DFT results

HSE gives LiNb2O5 (space group No. 65) a highest magnetic moment on any atom of 0.26 μ_B and a magnetisation μ_0M of 0.11 T. r²SCAN predicts that ScAl2B6 (space group No. 55) has a mean atomic volume of 9.0 Å^3/atom. r²SCAN+rVV10 predicts that In4GeBi2Te (space group No. 121) has a calculated bandgap of 0.00 eV. GGA-PBEsol predicts that the Ta4ZnB (211) surface (space group No. 124) has a surface energy per unit area of 3.03 J/m^2. r²SCAN gives MgGaF5 (space group No. 15) a magnetic moment of 0.00 Bohr magnetons per atom. the study of adsorption in HSE06+D4 (starting from r²SCAN's structures) predicts that the Cu2ZnSiTe2S2 (100) surface (space group No. 5) (remark: at this coverage) has an E_ads(H) from HSE06+D4 of 0.97 eV. r²SCAN gives the (114) surface of Zr3ZnGa3 (space group Cmcm) an electron work function of 4.25 eV. r²SCAN+rVV10 predicts that Sb3Te (space group Cmcm) has a calculated bandgap of 0.00 eV. r²SCAN predicts that a dilute solid solution of vanadium in HfTi5C5 (space group No. 12) has a solution energy of V of 0.21 eV, a V solution enthalpy at saturation of 0.26 eV and a V(cell with one V solute) − V(pristine cell) of -2.9 Å³. GGA-PBEsol gives YSi3 (space group No. 139) a mean atomic volume of 17.1 Å^3/atom. r²SCAN gives Pt2GeBi3 (space group P21) a formation energy from the elements of -0.22 eV per atom. HSE06+D3 gives Ag2In2TeSe3 (space group No. 5) a calculated direct gap E_g^dir of 1.01 eV, a calculated band gap including spin-orbit coupling of 0.91 eV, a density ρ of 5.96 g/cc and a formation energy with respect to competing phases of 16 meV atom⁻¹. r²SCAN gives Ti4Sb2O11 (space group No. 15) a density ρ of 4.82 g/cc, a formation energy with respect to competing phases of 18 meV atom⁻¹ and a cohesive energy of the solid of 5.98 eV per atom. r²SCAN predicts that La4Mg3In (space group No. 229) has a density ρ of 4.93 g/cc, a formation energy with respect to competing phases of 11 meV atom⁻¹, a cohesive energy of the solid of 3.17 eV per atom and a total DOS at the Fermi energy of 1.06 per eV per atom. r²SCAN+rVV10 gives La3Ni3Al (space group No. 63) a calculated bandgap of 0.00 eV. r²SCAN gives the Ti4WIr3 (114) surface (space group No. 139) an electron work function of 4.62 eV. HSE predicts that CuCdGaS3 (space group No. 122) has a calculated direct gap E_g^dir of 1.85 eV and a calculated band gap including spin-orbit coupling of 1.85 eV. r²SCAN predicts that the ErPt5 (21-31) surface (space group No. 191) has a surface energy per unit area of 1.57 J/m^2. r²SCAN+rVV10 gives the (100) surface of rock-salt ScP (space group Fm-3m) a surface energy per unit area of 1.01 J/m^2. HSE06, as a correction to r²SCAN+rVV10 gives the (001) surface of K2GeAs2 (space group Ibam) (remark: from the mean of two faces 0.7 eV apart) a HSE06 ionisation potential (IP) of 4.15 eV and an electron affinity χ calculated with HSE06 of 2.55 eV. HSE gives LaCoO3 (lanthanum cobaltite) (space group No. 62) a calculated direct gap E_g^dir of 2.66 eV. As measured, LaCoO3 (perovskite, R-3c) has a band gap of 0.8 eV (approximate value). GGA-PBEsol predicts that Ti8C5 (space group No. 166) has a bulk elastic modulus of 182 GPa. r²SCAN gives cubic indium(III) oxide a density ρ of 7.04 g/cc, a formation energy with respect to competing phases of -519 meV atom⁻¹ and a cohesive energy of the solid of 4.51 eV per atom. As measured, it has a density of 7.12 g/cm³ (bixbyite, theoretical density from X-ray cell) and a cohesive energy of 4.49 eV per atom. HSE predicts that Ba2WO5 (space group No. 1) has a calculated direct gap E_g^dir of 4.55 eV, a calculated band gap including spin-orbit coupling of 4.34 eV, a density ρ of 5.70 g/cc and a formation energy with respect to competing phases of 84 meV atom⁻¹. As measured, Ba2WO5 (Pnma) has a band gap of 3.9 eV (powder, UV-vis diffuse reflectance).